First-principles data

With AM05, we obtain for W (Pm-3n) (remark: doubtful: the average over energy may be far from the value at the Fermi level itself, and can even change the other way) a near-Fermi-level density of states (DOS, window half-width ≈ 0.2 eV) of 0.355 states/eV per atom.
Calculations on cubic RbNaMnH6 (F-43m, no. 216) with TASK yield a total magnetic moment per atom of 0.33 Bohr magnetons per atom.
With r²SCAN+D3(BJ), we obtain for Ruddlesden–Popper bilayer strontium ruthenate (I4/mmm, no. 139) (ε_biax = -2% in the (110) plane) a total magnetic moment per atom of 0.34 Bohr magnetons per atom.
With PBEsol, we obtain for rhombohedral Fe2Cr3O8 (R3m, no. 160) an a of 5.800 Å, a c-axis length of 13.88 Å, a density ρ of 4.874 g/cm3 and a mean NN distance of 1.892 Å.
With r2SCAN, we obtain for orthorhombic Nb3V3Fe2 (Fmmm, no. 69) (ordering with Fmmm symmetry, 75% of pairs unlike) an average volume per atom of 14.2 Å³/atom.
Calculations on triclinic C2H6N10O2 (P-1, no. 2) with r²SCAN+D4 (remark: doubtful) yield a me* of 4.90 m_0.
With PBEsol+DMFT, we obtain for BaLaNiSbO6 (Cm) a largest long-lived d-shell local moment in the paramagnetic state of 1.852 μ_B and a largest equal-time local magnetic moment of any d shell of 1.895 μ_B.
Calculations on N (P63/mmc) (at 1 GPa) with r²SCAN+D3(BJ) yield a computed smallest direct gap of 7.072 eV. When N2 (Pa-3) is measured, the optical gap is 8.5 eV (film, 6 K, VUV absorption).
With PBEsol+SOC, we obtain for hexagonal Co6BGe2 (P-62m, no. 189) a computed bandgap energy of 0.00 eV.
Calculations on orthorhombic Ag7Cd (Fmmm, no. 69) with r²SCAN+SOC yield an average volume per atom of 17.6 Å³/atom.
With HSE06, we obtain for GdPdSn (P-62m) a bulk elastic modulus of 98 GPa.
Calculations on monoclinic C3F3BrN2S3 (P2_1/m, no. 11) with SevenNet-l3i5+D3(BJ) (machine-learned potential) (remark: doubtful: it relaxed to a cell whose proportions differ from the given one's by over 8%) yield a lowest optical-branch frequency at the BZ center (negative for an imaginary mode) of -52.61 cm^-1.
With PET-OMat-S (machine-learned potential), we obtain for Ag4CuIn3 (P3m1) (+0.8% biaxial strain in the (11-20) plane) an energy difference ΔE with respect to the unstrained lattice of 0.542 meV atom⁻¹ and a direction-averaged in-plane stress σip (positive for tension) of 0.532 GPa.
Calculations on beta-O (R-3m) (+1% biaxial strain in the (0001) plane) with r²SCAN+D3(BJ) yield a me* of 2.88 m_0.
Calculations on trigonal Mg5ZnS2Te4 (P3m1, no. 156) with PET-MAD-S 1.6 (machine-learned potential) yield a bulk elastic modulus of 42 GPa.
With HSE06, we obtain for tetragonal Ti4N2O5 (I4cm, no. 108) (lattice parameters set to Zr4N2O5 values) a lowest optical-branch frequency at the BZ center (negative for an imaginary mode) of -97.25 cm^-1.
With PET-OMat-S (machine-learned potential), we obtain for monoclinic MnBSn (P2_1/m, no. 11) a GH of 52.36 GPa, a Young's modulus (Voigt–Reuss–Hill average) of 125.6 GPa, an isotropic Poisson ratio (VRH) of 0.199, an aggregate compressional wave velocity VP of 4.309 km/s, a transverse wave speed cT in a polycrystalline solid of 2.642 km/s and a Debye temperature (elastic) of 363.6 K.
Calculations on tetragonal H4Pb2CuO4I2 (P4mm, no. 99) with SevenNet-l3i5 (machine-learned potential) yield a bulk elastic modulus of 25 GPa.
Calculations on monoclinic Cr2TiNbN4 (P2/m, no. 10) (ferromagnetic alignment) with HSE06 yield a total magnetic moment per atom of 0.42 Bohr magnetons per atom.
With r2SCAN, we obtain for Nb3Si2 (P4/mbm) (at 15 GPa) an average volume per atom of 14.9 Å³/atom.
With RPA@r²SCAN, we obtain for hexagonal Pd2AsTe (P-6m2, no. 187) a formation energy of -0.29 eV per atom.
With MEAM (force field), we obtain for δ-Pd2Al3 (P-3m1) an average volume per atom of 14.8 Å³/atom.
With PBEsol, we obtain for cubic Ni6BBi2 (Fm-3m, no. 225) (ε_[110] = +1%, uniaxial) an average volume per atom of 12.9 Å³/atom.
Calculations on Ca2MgNi4Ga3 (P-4m2) with SevenNet-0 (machine-learned potential) yield a GH of 15.91 GPa, a Young's modulus (Voigt–Reuss–Hill average) of 44.61 GPa, an elastic tensor component C11 of 100.4 GPa, an elastic tensor component C12 of 55.69 GPa, an elastic tensor component C13 of 72.07 GPa and an elastic tensor component C33 of 83.05 GPa.